First-principles data

Ge2ZrSiO6 (Pmm2) was studied in DFT-PBEsol, where its mass density equals 4.934 g cm⁻³, its mean nearest-neighbour distance equals 1.862 Å, its lattice parameter along the a axis equals 3.807 Å, its unit cell dimension b equals 7.170 Å, its unit-cell parameter c equals 4.446 Å and its d$_{avg}$ (Si site to first-shell neighbours) equals 1.608 Å.
Within DFT-PBEsol, Ti$_{3}$VO$_{8}$ (Cmmm, orthorhombic) (-1.2% (001) biaxial strain) (remark: doubtful) is found to have an electronic DOS in a window of about ±0.4 eV centered on the Fermi energy of 0.288 states/eV per atom and a spin polarisation near the Fermi level of 84.84 %.
Within DFT-PBE, rock-salt AgCl (Fm-3m) is found to have an atomic volume of 22 Å^3/atom. In experiments on it, the volume is 21.33 Å³/atom (diffraction).
Fe$_{3}$C (Pnma, orthorhombic) (-2.4% (001) biaxial strain) was studied in PET-OMat-S (machine-learned potential), where its atomic volume equals 9 Å^3/atom. In the lab, unstrained Fe3C (Pnma) shows a volume of 9.67 Å³/atom (140 K, diffraction).
Within MACE-MPA-0 (machine-learned potential), SrCaZr$_{2}$O$_{6}$ (P4/mmm, tetragonal) is found to have an elastic stiffness constant C$_{11}$ of 319.0 GPa, an elastic stiffness constant C$_{12}$ of 80.90 GPa, an elastic stiffness constant C$_{13}$ of 77.76 GPa, an elastic stiffness constant C$_{33}$ of 322.0 GPa and an elastic stiffness constant C$_{44}$ of -5.79 GPa.
Within DFT-PBEsol, AgCrSeTe (R3m, rhombohedral) (at a pressure of 2 GPa) is found to have a lattice parameter along the a axis of 4.298 Å, a unit-cell parameter c of 18.79 Å, a mass density of 6.072 g cm⁻³, a mean nearest-neighbour distance of 2.431 Å, a shortest Ag–neighbor distance in the first coordination shell of 2.503 Å and a relative change in volume ΔV/V$_{0}$ of -4.402 %.
Within WC, tetragonal BaTiO$_{3}$ is found to have a relative total energy (Amm2 phase taken as zero) of 0.72 meV per atom.
TiHf3C3N (R3m) (+2% biaxial strain in the (0001) plane) was studied in SevenNet-0 (machine-learned potential), where its strain energy equals 12.77 meV per atom and its average in-plane stress (σ$_{xx}$ + σ$_{yy}$)/2 (tensile > 0) equals 8.546 GPa.
Mg$_{2}$Zn$_{3}$O$_{5}$ (R3m, rhombohedral) (-1% [0001] uniaxial strain) was studied in DFT-PBE, where its avg. transverse strain ε$_{T}$ equals 0.282 %.
YSc2In2N5 (Cmcm) was studied in DFT-PBE, where its average electron effective mass equals 0.27 m₀.
In2NAs (P-4m2) was studied in DFT (LDA), where its Hill shear modulus equals 26.92 GPa, its E$_{Hill}$ equals 73.26 GPa, its elastic stiffness constant C$_{11}$ equals 119.4 GPa, its elastic stiffness constant C$_{12}$ equals 71.00 GPa, its elastic stiffness constant C$_{13}$ equals 74.61 GPa and its elastic stiffness constant C$_{33}$ equals 109.8 GPa.
Within PET-OMAD-S (machine-learned potential), Cu$_{3}$PAs (P$\bar{6}$m2, hexagonal) is found to have a softest optical mode frequency at q = 0 (negative if unstable) of -119.3 cm-1.